Computed values

1. rock-salt InSb [Fm-3m], at 1 GPa: vdW-DF-C09 compression modulus 61 GPa [expt.: InSb (F-43m) at ambient pressure: bulk modulus = 48.1 GPa (single crystal, 0 K, ultrasonic pulses)]
2. YNi₂In [No. 194]: MACE-MPA-0 (machine-learned potential) compression modulus 75 GPa
3. CoPdSn₂ [No. 164]: vdW-DF compression modulus 90 GPa
4. La₂SiBr₂ [No. 166]: optB88-vdW compression modulus 27 GPa
5. CuScTe₂ [No. 115]: r²SCAN+D3(BJ) compression modulus 21 GPa
6. MgMnAu₂ [No. 225]: r²SCAN compression modulus 107 GPa
7. RuNi₅Cu₂ [No. 187]: PET-OMat-S (machine-learned potential) compression modulus 194 GPa
8. CoNi₄Fe₃ [No. 139]: EAM (force field) compression modulus 149 GPa
9. Mn2IrNi3Ga2 [P-4m2]: PET-OMat-S (machine-learned potential) compression modulus 162 GPa
10. Nb₂WTiO₈ [No. 65]: SevenNet-0 (machine-learned potential) compression modulus 179 GPa
11. TaPdCuIn [F-43m]: GGA-PBEsol compression modulus 177 GPa
12. SrPt₃B [No. 99], lattice fixed to that of CaPt₃B: r²SCAN compression modulus 202 GPa
13. MgHg4SeTe4 [Imm2]: PET-OMat-S (machine-learned potential) compression modulus 34 GPa
14. ZnHg₂Te₃ [No. 36]: Stillinger-Weber (force field) compression modulus 45 GPa
15. Fe₂CoB₂ [No. 127]: GGA-PBEsol compression modulus 270 GPa
16. ScCo₂Ga [No. 63]: GGA-PBEsol compression modulus 142 GPa
17. Ta₂Re₄Mo [No. 12]: GGA-PBEsol compression modulus 318 GPa
18. Ba3GeO [Pm-3m], on the lattice of Ba3SnO: LDA compression modulus 39 GPa
19. CoPtIr₂Si₄ [No. 6]: MACE-MPA-0 (machine-learned potential) compression modulus 199 GPa
20. AuZn5 [Amm2]: PET-MAD-S 1.6 (machine-learned potential) compression modulus 89 GPa
21. HfTaV₂Ge₂ [No. 99]: r²SCAN compression modulus 185 GPa
22. CoNiW₂P₄ [No. 164]: SevenNet-0 (machine-learned potential) compression modulus 180 GPa
23. TaCoPd6 [P-6m2]: PET-OMat-S (machine-learned potential) compression modulus 184 GPa
24. Cr₈Co₆PdPt [No. 10], lattice fixed to that of Ti₈Co₆PdPt: GGA-PBEsol compression modulus 123 GPa